Computed values

When a neutral Ag vacancy in YPtAg2 in I4/mmm (36-atom cell) is calculated with DFT-r2SCAN, the density of states within about 0.4 eV of the Fermi level is 0.301 states/eV per atom.
We ran DFT-r2SCAN on the (100) surface plane of YCu2Si2 in I4/mmm (7.9 Å film) and found that its work function is 4.2 eV.
We ran DFT-HSE06 on a neutral O vacancy (site 2 of 3) in ZrTi2O6 in C2 (36-atom cell) and found that its computed widest gap near the Fermi level is 3.216 eV and its computed gap between filled and empty levels is 2.279 eV.
We ran DFT-HSE06 on the (110) surface plane of LaY4Au5 in P4/mmm (10.0 Å film) (remark: doubtful: it includes the strain energy of another functional's geometry) and found that its surface energy is 1.0 J/m².
When the (10-10) surface of Sc4Pd2CuIn in R-3m (6.8 Å film) is calculated with MACE-MPA-0 (machine-learned potential), the surface energy is 1.2 J/m².
We ran r2SCAN+SOC on lead substituting for germanium in Cu2GeS3 in Imm2 (1 in 5) (remark: doubtful: it includes the strain energy of another functional's geometry) and found that its substitution energy is 0.7 eV.
Experimentally, undoped CaTiO3 (Pnma) has a band gap of 3.3 eV (powder, diffuse reflectance). When a neutral calcium-on-titanium antisite in CaTiO3 in R-3 (40-atom cell) is calculated with HSE12s (remark: doubtful), the computed widest gap near the Fermi level is 2.795 eV.
When PbPdO2 in Imma is calculated with DFT-HSE06, the density of states within about 0.4 eV of the Fermi level is 0.003 states/eV per atom.
We ran PET-OMat-S (machine-learned potential) on a neutral nickel-on-zirconium antisite in Zr3PdNiCuAl3 in P-6 (27-atom cell, from the pure elements) and found that its defect formation energy is 1.6 eV.
When Cu2HgPbS3Se in Cm is calculated with HSE12s, the computed band gap is 0.0 eV.
We ran DFT-HSE06 on boron substituting for carbon (site 1 of 2) in GeSiC in Cm (1 in 12) and found that its density of states within about 0.4 eV of the Fermi level is 0.069 states/eV per atom.
We ran MS1 on ordered In0.25Al0.75Te in P6_3mc and found that its computed widest gap near the Fermi level is 1.197 eV and its computed gap between filled and empty levels is 1.197 eV.
We ran DFT-HSE06 on the (100) surface plane of TaWMo in I4mm (12.7 Å film) (remark: doubtful: it includes the strain energy of another functional's geometry) and found that its surface energy is 4.1 J/m².
We ran DFT-r2SCAN on the (10-11) surface of hexagonal Gd2O2S in P-3m1 (8.9 Å film) and found that its largest spin moment on one atom is 6.926 μB.
When ZnGaNO in Pmc2_1 is calculated with DFT-r2SCAN, the volume is 12 Å³ per atom.
When a neutral Ge vacancy (site 2 of 2) in a sheet of GeAs2 (48-atom cell) is calculated with DFT-r2SCAN, the electron affinity is 5.2 eV.
When MnFe5GeGa in Amm2 is calculated with DFT-PBEsol, the volume is 11 Å³ per atom.
We ran DFT-PBEsol on a neutral B-on-Fe antisite in calcite-type FeBO3 in R-3c (40-atom cell, from the pure elements) and found that its defect formation energy is -0.3 eV.
We ran DFT-PBEsol on Pd2Co2Ni2Ge3 in Amm2 and found that its volume is 13 Å³ per atom.
We ran rVV10 on Te substituting for Bi (5-fold site) in BiAt in C2/m (1 in 12) (remark: doubtful: the moment doesn't fit the electron count, so bands are partly filled on this k-mesh) and found that its net spin moment of the cell is 0.750 μB and its largest spin moment on one atom is 0.249 μB.
We ran r2SCAN+SOC on a neutral Nb interstitial in Nb10Si6C in P-31m (34-atom cell, from the pure elements) and found that its defect formation energy is 5.2 eV.
When vanadium substituting for niobium in TaNbC in P3m1 (16.7% V) is calculated with DFT (LDA), the density of states within about 0.4 eV of the Fermi level is 0.434 states/eV per atom.
We ran DFT-PBEsol on a neutral Pd-on-Co antisite (next to 1 Pd and 6 Te) in Co2PdNiTe6 in R3 (30-atom cell) and found that its mean outward shift of the defect site's first shell of neighbours is 0.115 Å and its largest shift of a host atom is 0.174 Å.
Experimentally, InAs (F-43m) has a band gap of 0.35 eV (298 K). When zinc-blende InAs in F-43m is calculated with DFT-HSE06, the computed widest gap near the Fermi level is 0.477 eV and the computed gap between filled and empty levels is 0.477 eV.
When a neutral sulfur vacancy (site 1 of 2) in Pt3TeS2Se3 in P3m1 (36-atom cell, from the pure elements) is calculated with PET-MAD-S 1.6 (machine-learned potential) (remark: doubtful: it includes the strain energy of another functional's geometry), the defect formation energy is 2.2 eV.
We ran HSE06+D3(BJ) on a sheet of Nb2WS5Se in Cm (1 layer) (remark: doubtful) and found that its work function is 6.2 eV.
When the (101) surface plane of Ba9Ga4 in I4/m (10.4 Å film) is calculated with HISS (remark: doubtful: it includes the strain energy of another functional's geometry), the surface energy is 0.3 J/m².
When Sc4CNS2 in P2/m is calculated with HISS, the computed band gap is 0.0 eV.
When the (001) surface plane of Ag4TeO5 in I4/m (3.9 Å film) is calculated with DFT-HSE06, the computed band gap is 1.7 eV.
We ran DFT-r2SCAN on NaLi2BiO4 in Fmmm and found that its volume is 11 Å³ per atom.
We ran DFT-HSE06 on the (11-20) surface plane of Sc2SbTe in P6_3/mmc (6.1 Å film) and found that its computed band gap is 0.0 eV.
When a neutral zirconium-on-molybdenum antisite (site 1 of 3) in Zr2TiMo3N6 in P312 (36-atom cell, from the pure elements) is calculated with DFT-r2SCAN, the defect formation energy is -2.2 eV.